ScAsO3 [R3m] by HSE => calculated band gap 5.69 eV
BaCoSi (1 0 0) [#129], 9.7 Å thick film by r²SCAN => calculated band gap 0.00 eV
W₅MoAlNi [#25] by GGA-PBEsol => calculated band gap 0.00 eV
Hf₂ZrTiGe₄O₁₆ [#25] by GGA-PBEsol => calculated band gap 1.62 eV
La₂Y₃ (10-11) [#166], 9.3 Å thick film by vdW-DF-cx => calculated band gap 0.00 eV
AlVNb₂O₈ [#8] by HSE => calculated band gap 2.80 eV
ZrPo (10-10) [#194], 9.8 Å thick film by BEEF-vdW => calculated band gap 0.00 eV
In₂GaP₂Sb (1 0 0) [#119], 4.2 Å thick film by SCAN+rVV10 => calculated band gap 0.63 eV
YFeF₆ (0 0 1) [#225], 8.2 Å thick film by HISS => calculated band gap 6.14 eV
SrCaInN (0 0 1) [#63], 9.9 Å thick film by HSE => calculated band gap 0.00 eV
Ca₃Ag₂Zn (1 0 0) [#65], 12.8 Å thick film by HSE => calculated band gap 0.00 eV
La₂AuCu [#31] by HSE12 => calculated band gap 0.00 eV
CaMgPH [P4/nmm] by HSE => calculated band gap 1.81 eV
MgZn₂S₂Te (1 0 0) [#44], 10.0 Å thick film by HSE12 => calculated band gap 2.83 eV
Ga₃AlSb₃As [#38] by mBJ => calculated band gap 0.30 eV
Rb2AuCuTe2, (100) film, about 8 Å thick (on the ordered crystal's own axes) by r²SCAN => calculated band gap 1.66 eV
MgC₂ (1 1 0) [#136], 11.1 Å thick film by HISS => calculated band gap 4.42 eV
Sc₅SbSe₅, (100)-cut slab, film thickness ~12 Å, plane indexed on the ordered lattice, Al replacing the outermost Sc atoms by GGA-PBEsol => calculated band gap 0.00 eV
RbVO₃ (0 1 0) [#57], 5.7 Å thick film by HSE => calculated band gap 4.64 eV; vs measured: bulk RbVO3 (Pbcm): band gap = 3.1 eV (powder, 295 K, diffuse reflectance)
YScAgZn (1 1 0) [#216], 4.9 Å thick film by AM05 => calculated band gap 0.00 eV
CoPt5, (110) film, about 8 Å thick ({100} on the underlying cubic axes), with Ni for the outermost Co by HSE => calculated band gap 0.00 eV
MnPtCuAl, (110)-cut slab, roughly 11 Å in thickness, outermost Al sites occupied by Ga by GGA-PBEsol => calculated band gap 0.00 eV
ZnCu₂Al₂Te₆ [#1] by GGA-PBEsol => calculated band gap 0.00 eV
Ca₅MnP₄ (0 1 0) [#8], 6.1 Å thick film by r²SCAN (remark: not the ground state) => calculated band gap 0.00 eV
Au₂Ag₄InSn₃ [#38] by HSE => calculated band gap 0.00 eV
Pd₈AuZn₂ (1 0 0) [#12], 13.1 Å thick film by HISS => calculated band gap 0.00 eV
Al₂BPAs₂ (11-20) [#156], 3.7 Å thick film by GGA-PBEsol => calculated band gap 0.60 eV
HfTi3C2N2 [P4mm] by r²SCAN+SOC => calculated band gap 0.00 eV
Sc₃Hf₂ZrN₆ (0 1 0) [#12], 9.5 Å thick film by TM => calculated band gap 0.00 eV
Pt₄NiCu₄, (001)-cut slab, film thickness ~7 Å, plane indexed on the ordered lattice, Li replacing the outermost Cu atoms by HSE => calculated band gap 0.00 eV
Mg6Ir2Rh, (0001) film, about 8 Å thick (on the ordered crystal's own axes), with Hg for the outermost Mg by optB88-vdW => calculated band gap 0.00 eV
Ti₅Co [#194] by HSE => calculated band gap 0.00 eV